Simulation summary

With HISS+SOC, we obtain for ordered CuInS0.5Te1.5 (space group C2) a cell volume per atom of 27.7 Å^3/atom.
With r2SCAN, we obtain for CuCrO2 (copper chromium oxide) (space group Cmcm) (external pressure of 4.5 GPa) a cell volume per atom of 10.5 Å^3/atom. Experimentally, CuCrO2 (R-3m) at ambient pressure has a volume of 10.91 Å³/atom (diffraction).
Calculations on ordered TlHf0.5Zr0.5S2Cl (space group Pm) with HISS yield a cell volume per atom of 26.9 Å^3/atom.
Calculations on Cu3Ga intermetallic (space group Pm-3m) with r2SCAN+D3(BJ) yield a cell volume per atom of 12.0 Å^3/atom.
Calculations on B2CS (space group I-42d) with r2SCAN yield a cell volume per atom of 8.8 Å^3/atom.
Calculations on BaSr2Tl3S3Cl3 (space group Cm) (+1% isotropic strain within the (001) plane) with PET-OMAD-S (machine-learned potential) yield a cell volume per atom of 31.2 Å^3/atom.
Calculations on SbSO (space group I4/mmm) (-1% [110] uniaxial strain) with r2SCAN+D3(BJ)-ATM+SOC yield a cell volume per atom of 17.2 Å^3/atom.
Calculations on LuVS4 (space group C2/c) with PBEsol yield a cell volume per atom of 18.7 Å^3/atom.
Calculations on BeCd4Se5 (space group R3m) with r2SCAN yield a cell volume per atom of 26.5 Å^3/atom.
Calculations on ordered Hf0.75Zr0.25AuAl (space group Imm2) with MACE-MPA-0 (machine-learned potential) yield a cell volume per atom of 18.3 Å^3/atom.
With PBEsol+SOC, we obtain for VW intermetallic (space group Pm-3m) a cell volume per atom of 14.1 Å^3/atom.
Calculations on ZnGa2SiAs4 (space group I-42m) (+1% isotropic strain within the (100) plane) with HSE06 yield a cell volume per atom of 22.6 Å^3/atom.